Simulation summary

According to DFT-r2SCAN, HfAgGa<sub>2</sub> (space group P4/mmm, #123) (biaxially strained by -1.5% in the (001) plane) has a volume per atom of 16.8 Å3/atom.
At the PBEsol+D3(BJ) level, rhombohedral KIO<sub>3</sub> (space group R3m, #160) (relaxed from R3) shows a volume per atom of 16.2 Å3/atom. When KIO3 (P1) is measured, the volume is 17.76 Å³/atom (diffraction).
According to DFT-PBE, Ge<sub>3</sub>C (space group P3m1, #156) has a volume per atom of 19.3 Å3/atom.
According to DFT-r2SCAN, Pb<sub>2</sub>SnNb<sub>3</sub>O<sub>9</sub> (space group P-3m1, #164) (biaxially strained by +0.8% in the (0001) plane) has a volume per atom of 13.4 Å3/atom.